DFT results

formula & symmetry & system & functional & remark & cell volume per atom [Å³/atom] & lab value \\
\hline
ScZrRh6 & P4/mmm & - & DFT-PBEsol & - & 14.7 & - \\
wurtzite MgTe & - & at 4 GPa & DFT (LDA) & - & 30.0 & MgTe (P63mc) at ambient pressure: volume = 32.42 Å³/atom (diffraction) \\
Sr2PbSnO6 & P21/c & at 8 GPa & r2SCAN+rVV10 & - & 13.2 & - \\
La2ZnTiO6 & R-3 & - & DFT-r2SCAN & - & 12.3 & La2ZnTiO6 (P21/c): volume = 12.33 Å³/atom (diffraction) \\
Sc4P3Se & I4/mmm & - & LAK & - & 19.6 & - \\
Cd5S3SeTe & R3m & - & PET-OMat-S (machine-learned potential) & - & 28.8 & - \\
Hg2ZnSeTe2 & Imm2 & - & DFT-PBEsol & - & 30.2 & - \\
wurtzite-kesterite Ag2ZnSiS4 & - & uniaxial strain ∥ [001]: -2% & DFT (LDA) & - & 19.8 & - \\
ZrMoSiGe & Pmm2 & - & DFT-r2SCAN & - & 17.2 & - \\
Hf6C2O & P-31m & - & MACE-MPA-0 (machine-learned potential) & - & 15.9 & - \\
PH2F3 & Cmcm & at 0.5 GPa & r2SCAN+D3(BJ) & doubtful: it relaxed to a cell whose proportions differ from the given one's by over 8% & 10.8 & - \\
CaCdCu4O6 & Pmm2 & +3% biaxial strain in the (100) plane & r2SCAN+SOC & - & 12.5 & - \\
Pd2AgCu3 & P4/mmm & - & PET-OMAD-S (machine-learned potential) & - & 13.3 & - \\
HfWSi2C4 & P3m1 & - & AM05 & - & 12.1 & - \\
Ba3MgO & Pm-3m & - & DFT-r2SCAN & - & 35.0 & - \\
Mg2Co3Ga & R-3m & -1% (0001) biaxial strain & r2SCAN+rVV10 & - & 13.6 & - \\